DFT results

SCAN predicts that B2 PdCu has a volume per atom of 13.0 Å3/atom. Measurements on it find a volume of 13.34 Å³/atom (diffraction). PET-OMat-S (machine-learned potential) predicts that the lanthanum copper arsenide LaCu₃As₂ (P-3m1) has a min. optical phonon freq. at Γ (imag. as negative) of 74.21 cm⁻¹. HSE gives Tl₂RbAsF₆ (Fm-3m) (constrained to the Cs₂RbAsF₆ lattice) a theoretical energy gap of 3.63 eV. HSE predicts that intermetallic Au₄AgGa (Cmmm) has a density of electronic states g(E) within roughly 0.2 eV on either side of the Fermi level of 0.248 states/eV per atom. PET-MAD-S 1.6 (machine-learned potential) gives intermetallic InTiPt₆ (P4/mmm) (remark: without LO-TO splitting) a maximum zone-center phonon frequency (no LO-TO splitting) of 240 cm⁻¹. Hartree-Fock predicts that the bismuth aluminum oxide BiAlO₃ (R3m) has an onset of the high-absorption region (α ≥ 10/μm) of 11.23 eV, a reflectance R at λ = 589 nm of 8.294 %, a n(589 nm) of 1.809, an imaginary part of the refractive index at 589 nm of 0.000, a n(193 nm) of 1.918 and an imaginary part of the refractive index at 193 nm of 0.000. r²SCAN gives zinc monosulfide (P6₃mc) (ε_biax = +1% in the (0001) plane) a volume per atom of 19.8 Å3/atom. As measured, unstrained ZnS (4-layer polytype, P63mc) has a volume of 19.81 Å³/atom (diffraction). PET-OMat-S (machine-learned potential) predicts that intermetallic VRuCoNi (Pmmm) has a min. optical phonon freq. at Γ (imag. as negative) of 159.6 cm⁻¹. r²SCAN predicts that ordered Rb₀.₅K₀.₅Cu₂Cl₂I (Pm) (ε_biax = +3% in the (100) plane) has a total energy per atom referenced to zero strain of 2.303 meV per atom and an average of the two in-plane principal stresses (tension taken as positive) of 0.464 GPa. GGA-PBEsol predicts that Sn₂Te₂Se (Cmc2₁) (under uniaxial strain of -0.75% in the [100] direction) has a longest Se–neighbour distance in the first coordination sphere of 2.994 Å and a strain averaged over the two transverse directions of 0.297 %. r²SCAN gives CdBeSeTe (R3m) a formation energy per atom of -0.47 eV per atom. SCAN0 gives Lu₂Ge₂O₅ (P-3m1) an onset of the high-absorption region (α ≥ 10/μm) of 2.756 eV, a reflectance R at λ = 589 nm of 20.06 %, a n(589 nm) of 2.622, an imaginary part of the refractive index at 589 nm of 0.000, a n(193 nm) of 2.966 and an imaginary part of the refractive index at 193 nm of 1.341. SCAN predicts that intermetallic Pd₇In (I4/mmm) (pressure: 2.5 GPa) has a density of electronic states g(E) within roughly 0.2 eV on either side of the Fermi level of 1.183 states/eV per atom. r²SCAN predicts that intermetallic LuNi₄Ga₂Al (R-3m) (ε_biax = -0.5% in the (10-10) plane) has a cell parameter a of 4.045 Å, a c lattice constant of 23.21 Å, a D_calc of 8.771 g/cm³, a nearest-neighbor distance averaged over all atoms of 2.421 Å, a minimum distance from Ga to its nearest neighbors of 2.378 Å and a longest Ga–neighbour distance in the first coordination sphere of 3.126 Å. rVV10 predicts that C₁₀H₈Br₂I₂N₂Pd (P-1) (remark: without LO-TO splitting) has a maximum zone-center phonon frequency (no LO-TO splitting) of 3119 cm⁻¹. BEEF-vdW gives GaBPAs (R3m) (ε_biax = +2.4% in the (0001) plane) a total energy per atom referenced to zero strain of 12.61 meV per atom and an average of the two in-plane principal stresses (tension taken as positive) of 4.656 GPa. r²SCAN gives lead pyrotantalate (C2/m) a hole eff. mass (directional harmonic avg.) of 0.749 m₀. SevenNet-0 (machine-learned potential) gives W2B3 (Imm2) (+1% biaxial strain in the (100) plane, other dimensions held) a total energy per atom referenced to zero strain of 3.194 meV per atom and an average of the two in-plane principal stresses (tension taken as positive) of 4.915 GPa. r²SCAN gives intermetallic MnNi₈Pt₂Pd (Amm2) a volume per atom of 12.1 Å3/atom. LAK predicts that the tin magnesium oxide Sn₂MgO₃ (Pmn2₁) (+2% (001) biaxial strain, out-of-plane dimension fixed) has a conduction-band effective mass of 0.53 m₀. MACE-MPA-0 (machine-learned potential) predicts that Zr2Nb2AlGa (I4mm) has a volume per atom of 19.5 Å3/atom. GGA-PBEsol gives the titanium tin oxide Ti₃SnO₈ (P2) a hole eff. mass (directional harmonic avg.) of 1.720 m₀. r²SCAN gives the lutetium gold phosphide LuAuP₂ (P4/nmm) a D_calc of 9.988 g/cm³, a nearest-neighbor distance averaged over all atoms of 2.731 Å, a cell parameter a of 3.804 Å, a c lattice constant of 9.971 Å and an average distance from the Au site to its 8 nearest neighbors of 2.707 Å. r²SCAN predicts that the titanium cobalt boride TiCoB₂ (P2₁/c) has a volume per atom of 9.1 Å3/atom.